When BaB2O4 (R3c) is calculated with PET-OMat-S (machine-learned potential), the volume is 14.4 Å³/atom. Measurements on it find a volume of 13.85 Å³/atom (173 K, diffraction).
When Sc3Au2Hg (P4/mmm) is calculated with PET-OMat-S (machine-learned potential), the volume is 20.5 Å³/atom.
When TiNbCo2Cu (P4_2/mnm) is calculated with PBEsol, the volume is 13.2 Å³/atom.
When Ti2FeCo2 (Immm) (uniaxial strain ε = +1% along [001]) is calculated with SevenNet-l3i5 (machine-learned potential), the volume is 13.7 Å³/atom.